SevenNet-l3i5+D3(BJ) (machine-learned potential) predicts that CuSbF2Br2 (space group Pmn21) has a heat of formation of -1.22 eV atom⁻¹.
MACE-MPA-0 (machine-learned potential) gives TaVO5 (space group I4mm) a V/N of 17.6 Å^3/atom. When TaVO5 (Pnma) is measured, the volume is 16.19 Å³/atom (diffraction).
DFT-LDA gives Ag3IBr2 (space group P-3m1) a heat of formation of -0.47 eV atom⁻¹.
DFT (PBEsol) gives a nanosheet of ZrS2 (uniaxially strained in-plane by +1.2%, normal to a shortest lattice vector) an E_strained − E_unstrained of 1.217 meV/atom and a uniaxial stress as force per unit width (positive for tension) of 0.895 N/m.
RPBE gives Pb2BiTaS6 (space group C2/m) a V/N of 26.3 Å^3/atom.
modified Tersoff (force field) predicts that BC8 Si has a V/N of 18.1 Å^3/atom. Experimentally, Si (Ia-3) has a volume of 18.26 Å³/atom (diffraction).
DFT (PBE) gives Hf3NbN4 (space group C2/m) ((010) in-plane biaxial strain of -1.2%) a D(E) averaged from about 0.2 eV below to about 0.2 eV above EF of 0.323 states/eV per atom, an E_strained − E_unstrained of 5.516 meV/atom and an average in-plane stress (tensile positive) of -6.493 GPa.
CHGNet 0.3.0 (machine-learned potential) gives a nanosheet of ScGe2SbS5 (uniaxial Δa/a0 = +2%, with a the shortest lattice vector) an E_strained − E_unstrained of -2.129 meV/atom and a uniaxial stress as force per unit width (positive for tension) of 0.634 N/m.
r2SCAN meta-GGA predicts that KAu3S2 (space group C2/m) has a lattice constant a of 18.24 Å, a unit-cell parameter b of 4.417 Å, a unit cell dimension c of 8.695 Å, a mass density of 7.283 g/cm^3, an average nearest-neighbor distance of 2.467 Å and a β (conventional cell) of 115.4 deg.
SevenNet-0 (machine-learned potential) gives Ba2FeNbO6 (space group Amm2) ((001) in-plane biaxial strain of +1.6%) an E_strained − E_unstrained of 5.284 meV/atom and an average in-plane stress (tensile positive) of 3.643 GPa.
DFT (PBEsol) predicts that Sc2GaN3 (space group P4/mmm) has an elastic stiffness c33 of 373.7 GPa, an elastic stiffness c44 of 158.0 GPa, a Poisson's ratio (Voigt–Reuss–Hill average) of 0.214, a speed of sound (longitudinal, polycrystalline) of 8.840 km s⁻¹, a polycrystalline shear wave velocity of 5.332 km s⁻¹ and a ΘD (elastic) of 797.3 K.
r2SCAN meta-GGA predicts that PdAuSn8 (space group C222) has a D(E) averaged from about 0.2 eV below to about 0.2 eV above EF of 0.323 states/eV per atom.
DFT (PBEsol) predicts that GaAlO3 (space group Cm) ((001) in-plane biaxial strain of +1.5%) has a V/N of 10.2 Å^3/atom.
DFT-LDA predicts that rhombohedral Sb2Se3 (space group R-3m) has a heat of formation of -0.25 eV atom⁻¹. In the lab, Sb2Se3 (Pnma) shows a formation enthalpy of -30.5 kcal/mol (298 K, high-temperature calorimetry).
DFT (PBEsol) gives Rb2CO3 (space group P63/mcm) a heat of formation of -1.75 eV atom⁻¹. As measured, Rb2CO3 (P21/c) has a formation enthalpy of -1136 kJ/mol, or -1.9623 eV/atom (298 K).
DFT (PBE) predicts that Pb2SnTiO6 (space group I4/m) (-1% biaxial strain in the (100) plane) has a computed smallest direct gap of 2.288 eV.
DFT (PBEsol) predicts that LiAlZr2O6 (space group P4/mmm) has a heat of formation of -2.50 eV atom⁻¹.
DFT (PBE) gives Pt2PdNiSi4 (space group Pm) (P = 8 GPa) a D(E) averaged from about 0.2 eV below to about 0.2 eV above EF of 0.267 states/eV per atom.
DFT-LDA predicts that B1 ZrN has a bulk modulus K of 284 GPa. Measurements on it find a bulk modulus of 216 GPa (single crystal, from measured single-crystal elastic constants).
PET-OMat-S (machine-learned potential) gives Ti3Ta3C4N2 (space group P4mm) a bulk modulus K of 284 GPa.
PBEsol+U predicts that CdZnTe2 (space group P3m1) has a computed smallest direct gap of 0.785 eV.
EAM (force field) predicts that Ti2CuAl3 (space group Cm) (under biaxial strain of +1.5% in the (010) plane, other dimensions fixed) has an E_strained − E_unstrained of 3.294 meV/atom and an average in-plane stress (tensile positive) of 2.049 GPa.
rigid-ion Morse (force field) predicts that ZrO2 (space group Pca21) ((100) in-plane biaxial strain of +2%) has an E_strained − E_unstrained of 14.87 meV/atom and an average in-plane stress (tensile positive) of 10.20 GPa.
PET-OMAD-S (machine-learned potential) predicts that Li3BiTe4 (space group I-42m) (remark: without LO-TO splitting) has an ω_max(Γ) of 374 1/cm.